{"compound": "rock-salt SrSe", "space_group": "Fm-3m", "method": "LDA", "average volume per atom [A^3/atom]": 28.9, "experiment": "volume 30.23 Å³/atom (diffraction)"}
{"compound": "Pt2Mo-type VNi2", "space_group": "Immm", "method": "PET-OMat-S (machine-learned potential)", "average volume per atom [A^3/atom]": 11.4, "experiment": "volume 11.57 Å³/atom (diffraction)"}
{"compound": "Ba3SrTa2O9", "space_group": "P-3m1", "method": "MACE-MPA-0+D3(BJ) (machine-learned potential)", "average volume per atom [A^3/atom]": 15.7, "experiment": "Ba3SrTa2O9 (P63/mmc): volume 16.34 Å³/atom (diffraction)"}
{"compound": "AlGa7As4Sb4", "space_group": "Pm", "method": "PET-MAD-S 1.6 (machine-learned potential)", "G_VRH [GPa]": 34.91, "Hill-averaged Young's modulus [GPa]": 86.98, "highest Γ-point phonon frequency of the simulation cell [1/cm]": 328.9, "mixing enthalpy with respect to R3m Ga2AsSb and R3m Al2AsSb [meV per atom]": -5.121, "ν_VRH": 0.246, "Vickers hardness predicted by an empirical model [GPa]": 5.271}
{"compound": "NbV4Si3", "space_group": "I4/mcm", "method": "PET-MAD-S 1.6 (machine-learned potential)", "average volume per atom [A^3/atom]": 13.6}
{"compound": "β-Co", "system": "(110) facet, 4.9 Å slab", "method": "PBE", "remark": "doubtful", "mean density of states in a window of roughly ±0.2 eV centred on EF [states/eV per atom]": 3.496}
{"compound": "SrCaSn2O6", "space_group": "Fm-3m", "method": "MACE-MPA-0 (machine-learned potential)", "bulk modulus [GPa]": 146}
{"compound": "orthorhombic tridymite (SiO2)", "space_group": "C222_1", "system": "(110) facet, 13.1 Å slab", "method": "PBEsol", "average nearest-neighbor distance ⟨dNN⟩ [Å]": 1.589, "distance between the top and bottom atomic planes of the slab [Å]": 11.54, "minimum distance between any two atoms [Å]": 1.533}
{"compound": "Ta3VZr4C4N4", "space_group": "P3m1", "method": "PBEsol", "remark": "doubtful", "magnetization M [μ_B/atom]": 0.06}
{"compound": "gamma-TiCu", "space_group": "P4/nmm", "system": "(101) facet, 11.1 Å slab", "method": "PBEsol", "remark": "doubtful: it includes the strain energy of another functional's geometry", "surface energy γ [J m-2]": 2.39}
{"compound": "Zn2Ga3AlO8", "space_group": "R-3m", "system": "neutral Al on the Zn site, calculated in a cell of 28 atoms", "method": "PBEsol+D3(BJ)", "calculated largest Eg near the Fermi energy [eV]": 2.762, "calculated gap between the highest occupied and lowest unoccupied levels [eV]": 0.000}
{"compound": "YAlO3", "space_group": "R-3c", "system": "Cd atom occupying an Al lattice site, doped with 12.5% cadmium", "method": "PBEsol", "cell length a [Å]": 5.361, "c-axis length [Å]": 12.67, "average bond length at the dopant site (6 nearest neighbors) [Å]": 2.141, "ΔV_atom/V_atom [%]": 4.654}
{"compound": "TiMoAl6", "space_group": "C2/m", "system": "(010) facet, 7.6 Å slab", "method": "PBE", "electron work function [eV]": 4.38}
{"compound": "WSeTe", "space_group": "P3m1", "system": "Bi atom occupying a Te lattice site (site 4 of 4), doped with 8.33% bismuth", "method": "PBE+D3(BJ)", "cell length a [Å]": 3.380, "c-axis length [Å]": 26.48, "average bond length at the dopant site (3 nearest neighbors) [Å]": 2.871, "ΔV_atom/V_atom [%]": -0.101}
{"compound": "ordered Sn0.5Si0.125Ge0.375", "space_group": "Pm", "method": "r²SCAN", "mean density of states in a window of roughly ±0.4 eV centred on EF [states/eV per atom]": 0.027}
{"compound": "Pb2Sn2Se5S", "system": "sheet", "method": "rev-vdW-DF2", "average nearest-neighbor distance ⟨dNN⟩ [Å]": 2.751, "thickness between the outermost atoms [Å]": 7.349, "cell length a [Å]": 3.968, "unit-cell parameter b [Å]": 6.869, "mean separation ⟨d⟩ between selenium and its 3 closest neighbors [Å]": 2.789, "mean separation ⟨d⟩ between sulfur and its 3 closest neighbors [Å]": 2.689}
{"compound": "dhcp Al", "space_group": "P6_3/mmc", "system": "(0001) facet, 4.7 Å slab", "method": "LDA", "remark": "doubtful", "mean density of states in a window of roughly ±0.2 eV centred on EF [states/eV per atom]": 0.470}
{"compound": "SrPbTe2", "space_group": "R-3m", "system": "(11-20) facet, 4.7 Å slab", "method": "HSE06@PBE", "calculated VBM–CBM gap [eV]": 2.76}
{"compound": "CuCrS2", "space_group": "R3m", "system": "neutral interstitial H, 28 atoms per supercell, pure elements as reference", "method": "PBEsol", "formation enthalpy [eV]": 0.74}
{"compound": "Mo4SeS3Te4", "system": "two-dimensional (2D) nanosheet", "method": "rSCAN", "remark": "doubtful: it includes the strain energy of another functional's geometry", "enthalpy of mixing from the two-dimensional end members MoSTe and MoSeTe of the same structure type [meV per atom]": -2.157}
{"compound": "NaAgH2F4", "space_group": "C2/m", "system": "(010) facet, 8.8 Å slab", "method": "HSEsol", "ionisation energy [eV]": 7.22}
{"compound": "beta-Si3N4", "system": "(0001) facet, 5.9 Å slab", "method": "LDA", "calculated direct gap Eg,dir [eV]": 2.237, "experiment": "bulk Si3N4 (cubic spinel, Fd-3m): band gap 4.8 eV (powder, soft X-ray absorption and emission spectroscopy)"}
{"compound": "Ga2NAs", "space_group": "P3m1", "method": "PBEsol", "mean density of states in a window of roughly ±0.4 eV centred on EF [states/eV per atom]": 0.120}
{"compound": "ScZnAlO4", "space_group": "R3m", "method": "rigid-ion Morse (force field)", "average volume per atom [A^3/atom]": 10.7}
{"compound": "PtTe", "space_group": "R-3m", "system": "(10-11) facet, 10.1 Å slab", "method": "PBEsol", "surface energy γ [J m-2]": 0.90}
{"compound": "GaAl5P4Sb2", "space_group": "Cm", "system": "Mg atom occupying an Al lattice site (site 3 of 5), doped with 20% magnesium", "method": "PBEsol", "remark": "doubtful", "total magnetic moment per cell [μB]": 0.167, "maximum site-projected spin moment [μB]": 0.053}
{"compound": "HfZr2N3", "space_group": "P-3m1", "system": "(10-10) facet, 11.1 Å slab", "method": "PBEsol", "mean density of states in a window of roughly ±0.2 eV centred on EF [states/eV per atom]": 0.365}
{"compound": "α-Ga2O3", "space_group": "R-3c", "system": "(10-11) surface, 8.4 Å film", "method": "PBE+D3", "ionisation energy [eV]": 7.33}
{"compound": "Ni2B", "space_group": "I4/mcm", "system": "(100) surface, 9.8 Å film", "method": "r²SCAN", "average nearest-neighbor distance ⟨dNN⟩ [Å]": 2.029, "distance between the top and bottom atomic planes of the slab [Å]": 8.859, "minimum distance between any two atoms [Å]": 1.942}
{"compound": "Pt10AuAlP2", "space_group": "Pmmm", "system": "neutral Pt vacancy (12-fold site), calculated in a cell of 28 atoms", "method": "PBE", "remark": "doubtful", "mean density of states in a window of roughly ±0.4 eV centred on EF [states/eV per atom]": 0.459}
{"compound": "LiVF3", "space_group": "R3c", "method": "PBEsol", "cell length a [Å]": 5.146, "c-axis length [Å]": 14.00}
{"compound": "corundum V2O3", "system": "(0001) facet, 9.5 Å slab", "method": "PBE+D2", "remark": "doubtful: it includes the strain energy of another functional's geometry", "surface energy γ [J m-2]": 1.88}